DFT results

According to r2SCAN, L21 AlFe2Ta (at 8 GPa) has a V/N of 12 Å³ per atom.

Experimentally, unstrained GeO2 (P42/mnm) has a volume of 9.26 Å³/atom (diffraction). According to LAK, α-PbO2-type GeO2 [Pbcn] (-1.5% biaxial strain in the (001) plane) has a V/N of 9 Å³ per atom.

According to PBEsol, Au2AgIn [I-4m2] has a V/N of 18 Å³ per atom.

According to HSE06, CuAuZnGeSe4 [I-4] has a V/N of 23 Å³ per atom.

At the r2SCAN level, Al3Ir2 [P-3m1, #164] shows a V/N of 15 Å³ per atom.

At the r2SCAN level, Sr3Zn4 [Immm, #71] shows a V/N of 29 Å³ per atom.

In the lab, unstrained NbAs (I41md) shows a volume of 17.39 Å³/atom (diffraction). According to HSE06, NbAs (niobium arsenide) [I41md, #109] (-1.2% biaxial strain in the (100) plane) has a V/N of 17 Å³ per atom.

At the r2SCAN level, Ge2LaNi2Ti [P-3m1, #164] shows a V/N of 17 Å³ per atom.

At the rVV10 level, NaNbOCl4 [C2] shows a V/N of 23 Å³ per atom.

According to LDA, TaW2N3 [R32] has a V/N of 10 Å³ per atom.

According to HSE06+D3(BJ), Hf2SSe5Sn [Cm, #8] (+3% uniaxial strain along [010]) has a V/N of 24 Å³ per atom.

At the MACE-MPA-0 (machine-learned potential) level, Ba2CuGe6Ni [Amm2, #38] (at 2 GPa) shows a V/N of 21 Å³ per atom.

Measurements on Ba3SiO5 (I4/mcm) find a volume of 16.62 Å³/atom (diffraction). According to MACE-MPA-0 (machine-learned potential), Ba3SiO5 (tribarium silicate) [P-43m, #215] has a V/N of 19 Å³ per atom.

At the PET-MAD-S 1.6 (machine-learned potential) level, AuIn3Sc4 [P4/mmm, #123] shows a V/N of 21 Å³ per atom.

At the HSE06 level, Y3Au3Ag3Al2Ga [Imm2] shows a V/N of 20 Å³ per atom.

According to HISS+SOC, CdSn2Se2Te [P3m1] (-3% biaxial strain in the (0001) plane) has a V/N of 28 Å³ per atom.

According to LDA, I6KRb3Tl2 [C2, #5] has a V/N of 42 Å³ per atom.

According to PET-OMAD-S (machine-learned potential), GeScZr [P4/nmm, #129] has a V/N of 20 Å³ per atom.

At the HSE06 level, InMn [P6/mmm, #191] shows a V/N of 23 Å³ per atom.

As measured, Ti (P63/mmc) has a volume of 17.66 Å³/atom (diffraction). At the PBEsol level, α-titanium [P63/mmc, #194] shows a V/N of 17 Å³ per atom.

According to LDA, C2F4 (tetrafluoroethene) [P21/c, #14] has a V/N of 10 Å³ per atom.

When YCuW2O8 (P1) is measured, the volume is 12.59 Å³/atom (diffraction). According to PBEsol, YCuW2O8 [P-1] has a V/N of 13 Å³ per atom.

When unstrained InSb (F-43m) is measured, the volume is 34.12 Å³/atom (diffraction). At the PBEsol level, super-Cmcm indium(III) antimonide (+2.4% uniaxial strain along [100]) shows a V/N of 28 Å³ per atom.

At the r2SCAN level, MgCd3Te4 [P3m1] (-1% uniaxial strain along [1-100]) shows a V/N of 35 Å³ per atom.

At the PET-OMAD-S+D3(BJ) (machine-learned potential) level, CdHgTe4Zn2 [P3m1, #156] shows a V/N of 30 Å³ per atom.

At the HSE06+D3 level, Al2Mg2S2Se3 [P-3m1, #164] shows a V/N of 22 Å³ per atom.

According to r2SCAN, InO2Sc [P63/mmc, #194] has a V/N of 14 Å³ per atom.

Experimentally, ZnSe (F-43m) has a volume of 22.76 Å³/atom (diffraction). At the PBEsol level, zinc blende ZnSe shows a V/N of 22 Å³ per atom.

According to PET-OMAD-S (machine-learned potential), La2SbSe [R-3m] has a V/N of 31 Å³ per atom.

According to vdW-DF3-opt1, AgCuLa2Pt4Zn4 [P2/m, #10] has a V/N of 18 Å³ per atom.

According to PET-OMAD-S+D3(BJ) (machine-learned potential), H2Mg2O3 [P-3m1, #164] (-2% uniaxial strain along [11-20]) has a V/N of 8 Å³ per atom.

At the PBEsol level, As2Au2BaCa [C2/m, #12] shows a V/N of 24 Å³ per atom.